Calculated properties

compound; symmetry; system; lab value; theory; remark; computed band gap [eV]
AlIn3N4; P-43m, No. 215; -; -; PBE0; -; 2.24
SnBiSbTe4; R3m; -; -; HSE06; -; 0.48
Zn3STe2; F222, No. 22; -; -; PBEsol; -; 0.87
C11b WSi2; -; (0 0 1) slab, 15.7-Å-thick slab; WSi2 (hexagonal, P6222): band gap = 0.4 eV (film, from temperature dependence of resistivity, resistivity versus temperature); r2SCAN; -; 0.00
PtSTe; P3m1, No. 156; two-dimensional (2D) nanosheet, 1 ML; -; PBE; -; 0.87
ScGaN2; R-3m, No. 166; (11-20) slab, 4.6-Å-thick slab; -; PBE; -; 0.25
BaTa2O6; Pbam, No. 55; -; BaTa2O6 (orthorhombic): band gap = 4.1 eV; HSE06@PBE; -; 4.72
Al2CTe; R3m, No. 160; (11-20) slab, 9.2-Å-thick slab; -; HSE06@PBE; -; 1.22
Hg3SnS4; Cmmm, No. 65; -; -; r2SCAN; -; 0.00
SnSb2Se2Te2; R3m, No. 160; -; -; HSE06; -; 0.24
In4PAs2Sb; Cmmm, No. 65; -; -; r2SCAN; -; 0.00
Li2ZnGe2O6; P2, No. 3; -; -; PBE0@PBE; -; 5.41
Co2AlGa; P4/mmm, No. 123; -; -; PBE; -; 0.00
Ru2GeSi; -; thin (100)-oriented layer, thickness of about 10 Å, with substitution of the outermost Ge by Pd; -; PBE; -; 0.00
Bi2Cl3I3; -; two-dimensional (2D) nanosheet; -; HSE06@PBE; -; 3.56
Ni3In2Sb2; Cm, No. 8; (0 1 0) slab, 6.1-Å-thick slab; -; r2SCAN; -; 0.00
AlSe; C2/m; sheet, 1 layer; -; r2SCAN+D3(BJ); -; 1.94
GeSiCSn; R3m, No. 160; (11-20) slab, 7.5-Å-thick slab; -; BLYP; -; 0.19
Hg2PBr; R3m, No. 160; (11-20) slab, 6.5-Å-thick slab; -; LDA; -; 1.63
zincblende SiGe; -; (1 1 0) slab, 21.8 Å thick hydrogen-passivated film; Si0.5Ge0.5 (alloy, amorphous): optical gap = 1.45 eV (film, hydrogenated a-Si,Ge:H, about 50 at.% Ge, glow discharge, Tauc plot); HSE06@PBE; -; 1.40
MgCdZn2O4; Amm2; (010) surface, 4.0 Å film; -; PW91; -; 0.00
ZrGe2SiO8; Pm, No. 6; -; -; HSE06@PBE; -; 3.50
YTi2S4I; P4/mmm, No. 123; (1 0 1) slab, 12.4-Å-thick slab; -; PBEsol; -; 0.00
3R-GaSe; -; -; band gap = 2.0 eV; LDA; -; 0.57
PbSiC2; P3m1; (11-20) surface, 6.8 Å film; -; HSE06; doubtful: the step to a band edge, which was taken from another method's bands, may not hold here; 0.61
SnSiO4; -; (010) film, about 10 Å thick ({110} on the underlying tetragonal axes), with S for the outermost O; -; HSEsol; -; 0.00
SrHfCO; R3m, No. 160; (11-20) slab, 6.9-Å-thick slab; -; HSE06@PBE; -; 1.50
InAl2GaO6; R3, No. 146; -; -; GW (G0W0 from PBE); -; 5.16
Hf2Sn2S5O3; Cm, No. 8; -; -; TPSS; -; 0.58
Ga3AsSb2; Imm2; -; -; RPBE; doubtful: so small a gap may close between the k-points; 0.06
MgZn2O3; Cmc21, No. 36; (1 0 0) slab, 14.6-Å-thick slab; MgZn2O3 (alloy, P63mc): band gap = 3.99 eV (film, optical transmission); WC; -; 1.85
trigonal Te; P3221; (0001) surface, 13.9 Å film; bulk Te (P3121): band gap = 0.32 eV (300 K, direct); HSE06; -; 0.00